Simulation summary

TiNb4 (I4/m) by vdW-DF3-opt2 => density of states within about 0.2 eV of the Fermi level 1.611 states/eV per atom
LaCu2NaAs2 (P-3m1) by r²SCAN => density of states within about 0.2 eV of the Fermi level 0.089 states/eV per atom
Ga2CuAg2 (I4mm) by r²SCAN => density of states within about 0.2 eV of the Fermi level 0.291 states/eV per atom
SrAu3Ga2 (P6/mmm) by LDA => density of states within about 0.2 eV of the Fermi level 0.428 states/eV per atom
hexagonal close-packed nickel by WC => density of states within about 0.2 eV of the Fermi level 1.980 states/eV per atom, mean Fermi velocity 2.163 10⁵ m/s, spin polarisation near the Fermi level -82.68 %, largest spin moment on one atom 0.658 μB; vs measured: Ni (Fm-3m): ordered moment 0.6 μB (for Ni, reduced to saturation at 0 K)
Zr2CrAu (P4/mmm), on the lattice of Zr2MoAu by LDA => density of states within about 0.2 eV of the Fermi level 1.026 states/eV per atom, mean Fermi velocity 3.075 10⁵ m/s
Sc2Ti2CrAl3 (I-4m2) by LDA => density of states within about 0.2 eV of the Fermi level 0.611 states/eV per atom
Cu4Si (I4/m) by rVV10 => density of states within about 0.2 eV of the Fermi level 0.256 states/eV per atom